Within r²SCAN, LaCd2Si2 [I4/mmm] is found to have a volume of 22 Å³/atom. CaHgTl [P-6m2] was studied in PBEsol, where its volume equals 26 Å³/atom. LiBO2 [C2] was studied in r²SCAN, where its volume equals 8 Å³/atom. In experiments on LiBO2 (P21/c), the volume is 9.26 Å³/atom (diffraction). Within r²SCAN, YIrAl [Pnma] is found to have a volume of 19 Å³/atom. CdSbS2Br [C2/m] was studied in HSE06+D3, where its volume equals 24 Å³/atom. Measurements on it find a volume of 24.56 Å³/atom (293 K, diffraction). Within r²SCAN, RhVO4 [I41md] is found to have a volume of 10 Å³/atom. BaCdInH [P4/nmm] was studied in rev-vdW-DF2, where its volume equals 25 Å³/atom. Li6BaZn2 [R-3m] was studied in r²SCAN, where its volume equals 23 Å³/atom. Within r²SCAN, LiNiGe2 [Pbam] is found to have a volume of 14 Å³/atom. Within r²SCAN, NaYIr4 [F-43m] is found to have a volume of 17 Å³/atom. Within PBEsol, BaTaO2N [Pmc21] is found to have a volume of 14 Å³/atom. Within r2SCAN+rVV10, Sr2ZnN2 [I4/mmm] is found to have a volume of 19 Å³/atom. Experiment gives Sr2ZnN2 (I4/mmm) a volume of 19.24 Å³/atom (diffraction). ScVPt [F-43m] was studied in PBE, where its volume equals 20 Å³/atom. Rb2CN2 [C2/m] was studied in r2SCAN+rVV10, where its volume equals 20 Å³/atom. FrUTaO6 [Pnma] was studied in r²SCAN, where its volume equals 18 Å³/atom. Sr2Pd [Pnma] was studied in r²SCAN, where its volume equals 33 Å³/atom.